Computed values

formula & symmetry & functional & refractive index & birefringence & expt. \\
\hline
CsHfO(AsO₄) & Pna2₁ & r2SCAN, of the electrons alone, at long wavelengths & 1.766 & 0.046 & - \\
Ba₂HfZrO₆ & Fm3̄m & r2SCAN, of the electrons alone, at long wavelengths & 2.101 & 0.000 & - \\
β-Li2SO4 & P21/c & r2SCAN, of the electrons alone, at long wavelengths & 1.481 & 0.008 & refractive index 1.465 (at 589 nm, sodium D line), size of the birefringence 0.01 (at 589 nm) \\
scheelite-type potassium perrhenate & - & r2SCAN, of the electrons alone, at long wavelengths & 1.626 & 0.040 & refractive index 1.643 (tetragonal, at 589 nm) \\
potassium hydrogen carbonate & P1 & r2SCAN, of the electrons alone, at long wavelengths & 1.472 & 0.167 & - \\
Sc₂(HPO₃)₃ & P6₃/m & r2SCAN, of the electrons alone, at long wavelengths & 1.617 & 0.045 & - \\
BaCO3 & R3m & r2SCAN, of the electrons alone, at long wavelengths & 1.667 & 0.186 & BaCO3 (Pnma): refractive index 1.6 (pigment); BaCO3 (witherite, Pnma): size of the birefringence 0.148 (at 589 nm, gamma minus alpha) \\
ThZnPN & R3̄m & PBEsol, of the electrons alone, at long wavelengths & 3.389 & 0.028 & - \\